DFT results

When rhombohedral SnGe [R-3m] ((0001)-plane biaxial strain: +1%) is calculated with GAM, the volume is 32.9 Å³ per atom.

We ran r2SCAN+D3(BJ)-ATM+SOC on MgHgZn3S5 [R3m] and found that its volume is 21.1 Å³ per atom.

When trigonal Zn<sub>2</sub>BePbS<sub>4</sub> [P3m1] is calculated with LC-ωPBE, the volume is 20.7 Å³ per atom.

We ran BEEF-vdW on orthorhombic Nb<sub>2</sub>Ta<sub>2</sub>AsN<sub>3</sub> [Pmm2] ((001)-plane biaxial strain: +0.8%) and found that its volume is 12.8 Å³ per atom.

When ZrHfPt [P4/nmm] is calculated with DFT-r2SCAN, the volume is 19.6 Å³ per atom.

We ran DFT-r2SCAN on trigonal ZrNa<sub>2</sub>F<sub>6</sub> [P-31m] and found that its volume is 13.8 Å³ per atom. In experiments on ZrNa2F6 (P21/c), the volume is 13.34 Å³/atom (diffraction).

When trigonal Rb<sub>2</sub>CsBr<sub>3</sub> [P-3m1] is calculated with PET-MAD-S 1.6 (machine-learned potential), the volume is 44.0 Å³ per atom.

We ran r2SCAN+D3(BJ)-ATM+SOC on tetragonal La<sub>2</sub>Mg<sub>3</sub>Ba [P4/mmm] (ε_[110] = -4.5%, uniaxial) and found that its volume is 33.1 Å³ per atom.